MACE-MPA-0+D3(BJ) (machine-learned potential) predicts that LaFCl$_2$ (R3m, rhombohedral) (at a pressure of 8 GPa) has a V/N of 19.6 Å3/atom.
HSEsol predicts that AlTaNi$_2$ (P4/mmm, tetragonal) has a V/N of 12.5 Å3/atom.
DFT-PBEsol predicts that Ca4SbS2Cl (I4/mmm) has a V/N of 25.2 Å3/atom.
DFT-PBEsol gives Y$_2$NiGe$_3$ (P6/mmm, hexagonal) (+3% biaxial strain parallel to (11-20)) a V/N of 19.9 Å3/atom.
DFT-PBEsol predicts that Ni$_9$ZnSb$_2$ (P4/mmm, tetragonal) has a V/N of 11.9 Å3/atom.
DFT-PBEsol predicts that ScZr$_2$Rh$_4$Zn (R-3m, rhombohedral) (+3% biaxial strain parallel to (11-20)) has a V/N of 16.4 Å3/atom.
DFT-r2SCAN gives Al$_3$W$_3$Mo$_2$ (Cmm2, orthorhombic) a V/N of 15.5 Å3/atom.
DFT-r2SCAN gives Mn2Zr2CSi2 (I4/mmm) (remark: doubtful) a V/N of 14.9 Å3/atom.
SG4 predicts that Ag$_8$Cu (P-3m1, trigonal) has a V/N of 16.1 Å3/atom.
When Nb3Sn (Pm-3n) is measured, the volume is 18.64 Å³/atom (diffraction). AM05 predicts that A15 niobium stannide has a V/N of 18.3 Å3/atom.
PET-OMat-S (machine-learned potential) gives Au$_3$CuIn$_2$ (P3m1, trigonal) a V/N of 19.3 Å3/atom.
optB88-vdW predicts that LaScAl$_2$O$_6$ (P-3m1, trigonal) (ε_[11-20] = +1.5%, uniaxial) has a V/N of 12.3 Å3/atom.
PET-OMat-S (machine-learned potential) predicts that TaBi$_2$ (Pnma, orthorhombic) has a V/N of 25.1 Å3/atom.
DFT-r2SCAN gives Pb$_5$SnSe$_6$ (P-3m1, trigonal) (ε_[0001] = +1%, uniaxial) a V/N of 29.2 Å3/atom.
Experiment gives unstrained CuAlO2 (P63/mmc) a volume of 9.99 Å³/atom (diffraction). SevenNet-0 (machine-learned potential) predicts that 2H-copper(I) aluminate (P6$_3$/mmc, hexagonal) (+1.5% biaxial strain parallel to (10-10)) has a V/N of 10.4 Å3/atom.
DFT-HSE06 gives ordered Sn$_{0.5}$Si$_{2.5}$N$_4$ (Pm, monoclinic) a V/N of 11.2 Å3/atom.
DFT-PBEsol gives Co$_2$TaN$_3$ (C2/m, monoclinic) a V/N of 8.7 Å3/atom.
DFT-PBEsol predicts that Ga$_6$AlN$_3$As$_4$ (R3m, rhombohedral) has a V/N of 17.5 Å3/atom.
DFT-PBEsol predicts that LuAgS2 (I41md) has a V/N of 20.3 Å3/atom.
When unstrained Ag2O (Pn-3m) is measured, the volume is 17.98 Å³/atom (diffraction). PET-MAD-S 1.6 (machine-learned potential) predicts that argentous oxide (R-3m, rhombohedral) (+3.6% biaxial strain parallel to (0001)) has a V/N of 14.6 Å3/atom.
PET-OMat-S (machine-learned potential) predicts that LiMnAu$_4$Zn$_2$ (P4/mmm, tetragonal) (remark: not the ground state) has a V/N of 16.0 Å3/atom.
DFT-PBEsol predicts that LaPdZn (Pnma, orthorhombic) (ε_[001] = +1%, uniaxial) has a V/N of 20.8 Å3/atom.
DFT-r2SCAN predicts that Pt2NiGe3 (R3m) has a V/N of 16.9 Å3/atom.
DFT-r2SCAN predicts that Ni2CuIn2 (P-3m1) (+3% biaxial strain in the (0001) plane) has a V/N of 16.4 Å3/atom.
DFT-HSE06 predicts that ordered SrTa$_{0.5}$Nb$_{0.5}$NO$_2$ (P4cc, tetragonal) (at a pressure of 7.5 GPa) has a V/N of 12.6 Å3/atom.
EAM (force field) gives sigma-phase Ta$_2$Al (+3.6% biaxial strain parallel to (110)) a V/N of 18.7 Å3/atom.
DFT-HSE06 predicts that WCoFe$_6$ (Fmmm, orthorhombic) (remark: doubtful: it relaxed to a cell whose proportions differ from the given one's by over 8%) has a V/N of 13.0 Å3/atom.
SCAN+rVV10 gives Mg3PtGa3Ge2 (P-62m) a V/N of 17.2 Å3/atom.
MS2 gives Co$_5$Pb (Cmmm, orthorhombic) (remark: doubtful) a V/N of 12.9 Å3/atom.
DFT-PBEsol gives ordered Mg$_{0.2}$Cd$_{0.4}$Hg$_{0.4}$S (R3m, rhombohedral) (at a pressure of 2 GPa) a V/N of 23.9 Å3/atom.
DFT-r2SCAN predicts that Ca$_2$LaIn$_9$ (I4/mmm, tetragonal) (I4/mmm chemical order, 56% hetero-pairs) has a V/N of 26.1 Å3/atom.
DFT-r2SCAN gives Ca$_2$Ni$_6$Cu$_3$Ag (Imm2, orthorhombic) (ε_[001] = +0.75%, uniaxial) a V/N of 14.4 Å3/atom.